First-principles data

Compound, Space group, Case, Method, Remark, Result, experiment
InAl3N4 (indium aluminum nitride), P3m1, +1.6% biaxial strain in the (0001) plane, HSEsol, -, theoretical smallest direct gap 2.627 eV, -
Lu2CrO6, I-42m, -, HSE06, -, theoretical smallest direct gap 3.845 eV, -
SnSe2 (tin selenide), R-3m, on the lattice of ZrSe2, HSE06, -, theoretical smallest direct gap 1.232 eV, "unstrained SnSe2 (CdI2 type (C6), P-3m1): smallest direct gap = 1.62 eV (direct transition, optical absorption)"
Ca6HfSe2S6, Fm-3m, -, PBEsol, -, theoretical smallest direct gap 2.076 eV, -
Ga2SbAs, I-42d, -, HSE06, -, theoretical smallest direct gap 0.915 eV, "GaAs0.5Sb0.5 (alloy, F-43m): band gap = 0.81 eV"
Rb2AuInBr4, P2/m, -, HSE06, -, theoretical smallest direct gap 3.501 eV, -
Ag2AlGaSe2Te2, C2, -, HSE06, -, theoretical smallest direct gap 1.682 eV, -
Pb4SnSe3Te2, R3m, -, HSE06, -, theoretical smallest direct gap 0.697 eV, -
Ca2SnTe3 (calcium tin telluride), Immm, "+2% uniaxial strain along [010], other dimensions held", HISS+SOC, -, theoretical smallest direct gap 1.698 eV, -
Cs2CaCd2S4 (cesium calcium cadmium sulfide), C2/m, -, PBEsol, -, theoretical smallest direct gap 1.954 eV, -
MgSc2HfO6 (magnesium scandium hafnium oxide), R-3, -, DD-RSH-CAM, -, theoretical smallest direct gap 8.146 eV, -
GaAl4N5 (gallium aluminum nitride), Immm, +1.5% uniaxial strain along [010], PBEsol, -, theoretical smallest direct gap 3.440 eV, -
MgGa2O4 (magnesium gallium oxide), Cmcm, -, HSE06, -, theoretical smallest direct gap 4.866 eV, -
CdZnSSe, Cm, -, PBEsol+D3(BJ), -, theoretical smallest direct gap 0.846 eV, "Cd0.5Zn0.5S0.5Se0.5 (wurtzite, P63mc): band gap = 2.45 eV (film, 300 K, optical transmission)"
Sc3Al2N5, R-3m, +3% biaxial strain in the (0001) plane, SCAN, -, theoretical smallest direct gap 2.183 eV, -
B2PAs, I-42d, -1.5% uniaxial strain along [110], HSE06, -, theoretical smallest direct gap 1.955 eV, -
RbScO2, P63/mmc, -, HSE06, -, theoretical smallest direct gap 5.557 eV, -
Zn5SeTe4, I-4, -, HSE06, -, theoretical smallest direct gap 2.209 eV, -
Na2Ga2O2SSe, Pm, -1% biaxial strain in the (001) plane, HSE06, -, theoretical smallest direct gap 3.574 eV, -
Cd2GeSiAs4, I-4, at 3 GPa, HSE06, -, theoretical smallest direct gap 1.204 eV, -
CsRb2As (cesium rubidium arsenide), Fm-3m, -, LDA+SOC, -, theoretical smallest direct gap 0.459 eV, -
RaInO6I, P312, on the lattice of RaAlO6I, HSE06, -, theoretical smallest direct gap 4.662 eV, -
AlVO4 (aluminum vanadium oxide), F-43m, at 1.5 GPa, HSE06, -, theoretical smallest direct gap 5.328 eV, -
TiPt2S2Se4, P3m1, "-1.5% biaxial strain in the (0001) plane, other dimensions held", r2SCAN+D3(BJ)-ATM, doubtful: the gap is so narrow that the bands may be crossed or inverted, theoretical smallest direct gap 0.223 eV, -
Ba4P2IBr, P2/m, -, LAK, -, theoretical smallest direct gap 1.633 eV, -
GaAlB2As4, Cm, -, TPSSh, -, theoretical smallest direct gap 1.407 eV, -
zinc-blende SiGe, F-43m, +2.25% uniaxial strain along [110], HSE06, -, theoretical smallest direct gap 2.182 eV; E_strain 5.155 meV/atom; axial stress under uniaxial loading (tensile positive) 3.394 GPa, -
CsScO2 (cesium scandium oxide), P4/nmm, -, vdW-DF-cx, -, theoretical smallest direct gap 3.447 eV, -
intermetallic LiBaAlBi2, I-4m2, -, HSE06, -, theoretical smallest direct gap 0.276 eV, -
Ga2TeS, P-3m1, +6.75% shear strain between [1-100] and [0001], evGW0@r2SCAN, -, theoretical smallest direct gap 1.777 eV, -
NaBC, P63/mmc, -1.5% biaxial strain in the (0001) plane, TM, -, theoretical smallest direct gap 0.682 eV, -
YNbO4, P2/c, -2.4% uniaxial strain along [100], HISS, -, theoretical smallest direct gap 6.261 eV; E_strain 5.855 meV/atom; axial stress under uniaxial loading (tensile positive) -6.403 GPa, "unstrained YNbO4 (monoclinic fergusonite, C2/c): band gap = 4.55 eV (powder, UV-vis diffuse reflectance)"